CdGeP₂ chalcopyrite, Bi incorporated on the Ge sublattice (BiGe), 1/10 substitution; HSE06 hybrid DFT; computed largest energy gap near the Fermi level 0.588 eV; computed energy gap between occupied and unoccupied states 0.451 eV; total spin moment m_s of the cell 1 μB; highest spin moment of any atom 0.128 μB [experiment: undoped CdGeP2 (I-42d): band gap = 1.7 eV (single crystal, absorption edge and electroreflectance)]
edgarite (Nb₃FeS₆), In incorporated on the Fe sublattice (InFe), 1/4 substitution; HSE06 hybrid DFT; total spin moment m_s of the cell 2.701 μB; highest spin moment of any atom 1.629 μB
Ti4Co3IrGe4 (Pm); HSE06 hybrid DFT; formation enthalpy -0.55 eV atom⁻¹
Sc₄AsSe₄(110) surface (No. 87), 12.0-Å-thick slab; r2SCAN meta-GGA; avg. NN distance r_NN 2.615 angstrom; slab thickness between the outermost nuclei 11.72 angstrom; minimum atomic pair distance r_min 2.544 angstrom
RbSr₂TaO₅ (No. 71); HSE12s; computed minimum direct band gap 5.264 eV
Ca2MnO4 (Pbam), (010) surface, 9.2 Å film; GGA-PBEsol; EA 2.92 eV
K₂Au₄AsPSe₈ (No. 16); r2SCAN+D3(BJ); hole effective mass (harmonic mean over directions) 0.592 m_0
USb₂O₆ (No. 12), two-dimensional crystal, 1L nanosheet; HSE06+D3(BJ); computed minimum direct band gap 3.790 eV; hole effective mass (harmonic mean over directions) 1.804 m_0
SrCa₂Zn₉ (No. 12), Ta incorporated on the Ca sublattice (TaCa), 1/6 substitution; r2SCAN meta-GGA; density of states within about 0.4 eV of the Fermi energy 0.438 states/eV per atom
BaMg₆Al₂ (No. 123), Sn incorporated on the Mg sublattice (SnMg) (12-fold site), 1/48 substitution; r2SCAN meta-GGA; ΔE_sub -0.57 eV
Na₂SrO₂(11-20) surface (No. 164), 11.2-Å-thick slab; r2SCAN+D3(BJ)-ATM; VBM depth below vacuum 3.68 eV
Sc4BiTe3 (I4/mmm); r2SCAN meta-GGA; unit-cell parameter a 5.925 angstrom; lattice parameter c 11.85 angstrom; theoretical density 6.160 g/cm³; avg. NN distance r_NN 2.961 angstrom; average distance d_avg from Te to the 6 nearest atoms 2.962 angstrom
TiV4Pt5 (P4/mmm), (110) surface, 3.8 Å film; HSE06 hybrid DFT (remark: doubtful: it includes the strain energy of another functional's geometry); specific surface energy 2.52 J/m²
AcZn₂VN₄ (No. 121); GGA-PBEsol; hole effective mass (harmonic mean over directions) 0.667 m_0; isotropic shear modulus μ (Hill approximation) 51.52 GPa; Hill-averaged Young's modulus 138.2 GPa; elastic stiffness constant C11 249.3 GPa; elastic stiffness constant C12 136.3 GPa
La5Ga4Al (P4/mmm), (110) surface, 10.5 Å film; GGA-PBEsol; density of states within about 0.2 eV of the Fermi energy 0.708 states/eV per atom
HfZr4C4N (I4/mmm), (110) surface, 4.6 Å film; HSEsol (remark: doubtful: it includes the strain energy of another functional's geometry); specific surface energy 1.96 J/m²
CsCuBr₃ (No. 139); r2SCAN meta-GGA; unit-cell parameter a 7.450 angstrom; lattice parameter c 11.16 angstrom
Ti₂RuNi₂Al₅(110) surface (No. 123), 4.1-Å-thick slab; HSE06 hybrid DFT; computed energy band gap 0.00 eV
TiHf2NbC4 (R3m); PET-OMAD-S (machine-learned potential); isotropic shear modulus μ (Hill approximation) 170.8 GPa; Hill-averaged Young's modulus 415.7 GPa; elastic stiffness constant C11 465.1 GPa; elastic stiffness constant C12 127.7 GPa; elastic stiffness constant C13 144.1 GPa; elastic stiffness constant C33 439.4 GPa
geikielite (MgTiO3) (R-3); DD-PBE0; computed largest energy gap near the Fermi level 5.842 eV; computed energy gap between occupied and unoccupied states 5.842 eV [experiment: band gap = 3.7 eV (298 K)]
Ta₂Nb₂As₇P (No. 1); r2SCAN meta-GGA; average distance d_avg from P to the 6 nearest atoms 2.654 angstrom
La₄Cu₂O(100) surface (No. 139), 4.9-Å-thick slab; HISS (remark: doubtful: it includes the strain energy of another functional's geometry); specific surface energy 0.86 J/m²
V₂TiO₅(010) surface (No. 63), 9.6-Å-thick slab; PBEsol+DMFT; max. long-lived d moment (PM state) 1.943 μB; instantaneous d-shell moment (maximum over sites) 2.168 μB
CaYSe2 (P4/mmm), Na substituting for Ca, 1 in 8; GGA-PBEsol; ΔE_sub 0.92 eV
Mg2SiO4 (I-42d), Se substituting for O, 1 in 24; r2SCAN meta-GGA (remark: doubtful: the cell isn't fully relaxed); computed largest energy gap near the Fermi level 3.699 eV; computed energy gap between occupied and unoccupied states 3.699 eV [experiment: undoped Mg2SiO4 (forsterite, Pnma): band gap = 8.8 eV (298 K, approximate value)]
Au4Cu4Ge (I4/mmm), Ga substituting for Au, 1 in 12; r2SCAN+rVV10+SOC (remark: doubtful: it includes the strain energy of another functional's geometry); ΔE_sub -0.32 eV
PdAu₄Ag₃(100) surface (No. 139), 6.1-Å-thick slab; GGA-PBEsol; work function Φ 4.96 eV
Ag2HgGeTe4 (I-4), Cd substituting for Ag (site 1 of 2), 1 in 8; r2SCAN meta-GGA; computed energy gap between occupied and unoccupied states 0.000 eV
HfSSe (No. 8), two-dimensional crystal, 1L nanosheet; r2SCAN+D3(BJ); EA 4.98 eV
TiPd4 (I4/m); mBEEF; density of states within about 0.2 eV of the Fermi energy 0.973 states/eV per atom
InGa2Te2Se (Cm), sheet, 2 layers; r2SCAN meta-GGA; VBM depth below vacuum 5.23 eV
Mg2Cd4S3Se3 (P2/m), neutral F interstitial, 24-atom cell, from the pure elements; mBEEF (remark: doubtful: it includes the strain energy of another functional's geometry); defect formation enthalpy ΔH_f -1.84 eV